When VS in Fm-3m is calculated with r²SCAN (remark: not the ground state), the atomic volume is 17 Å³/atom. As measured, VS (P63/mmc) has a volume of 14.21 Å³/atom (diffraction).

We ran HSE on trigonal Sn6Ge5Si in P3m1 (ε_biax = -0.8% in the (0001) plane) and found that its DOS within ~0.4 eV of E_F is 0.115 states/eV per atom.

When Sc2S3 in Fddd (+1.2% biaxial strain in the (001) plane) is calculated with r2SCAN+D3(BJ) (remark: doubtful), the effective mass of electrons is 0.48 m_0.

We ran PET-OMat-S (machine-learned potential) on orthorhombic titanium nickel germanide Ti3Ni4Ge4 in Immm and found that its atomic volume is 14 Å³/atom.